Computed values

Crystal	Symmetry	lab value	Method	Volume per atom [A^3/atom]
Ac2CdO4	P21/c, no. 14	-	DFT-r2SCAN	18
RbPt2Se3	R-3m, no. 166	-	r2SCAN+rVV10	26
RhPdSi	F-43m, no. 216	-	DFT-PBEsol	15
B3 CaTe	-	CaTe (Fm-3m): volume = 31.93 Å³/atom (diffraction)	r2SCAN+rVV10	44